Calculated properties

According to r2SCAN, TlIn(BO3)2 (R-3) has a magnetic moment of 0.00 μB/atom.
Measurements on SnWO4 (Pnna) find a bulk modulus of 73.6 GPa (synchrotron powder XRD in a diamond-anvil cell). At the r2SCAN level, SnWO4 (tin tungstate) (P2_1/c) shows a bulk modulus of 58 GPa.
According to r2SCAN, a (0 0 1) slab of Ag23PbHgO4(PO4)7 (P1) (remark: perhaps lowered by a distortion) has a surface energy of 0.50 J/m2.
At the r²SCAN+rVV10 level, Sc2ZrTe4 (Cmmm) shows a mean surface energy of the equilibrium shape of 0.52 J/m², a share of the equilibrium shape on its main form of face of 53 %, a flatness of the equilibrium shape of 1.02, an elongation of the equilibrium shape of 1.01, a sphericity of the equilibrium shape of 0.85 and a formation energy of a 5 nm particle of -1.155 eV per atom.
According to r²SCAN+rVV10, the (110) surface of KBaPdTaO6 (Pnnm) (remark: may be polar) has a surface energy of 1.65 J/m2.
At the r²SCAN+rVV10 level, LiMg2InO4 (P4/mmm) shows a computed least direct gap of 2.18 eV.
At the r2SCAN level, Na2Li2Sr2CaSi2N6 (Cm) (gap: HSE06, wavelength: 589, thickness: 500) shows a computed Kane energy of the transition across the least direct gap of 0.44 eV.
At the a search for hops corrected in HSE06 (with a learned potential, which alone relaxed some or all structures) level, La4Ti3O12 (P-1) (ion: Cu, by: interstitial, directions: 1) shows a migration barrier for interstitial Cu along the easiest path, by HSE06 of 2.59 eV.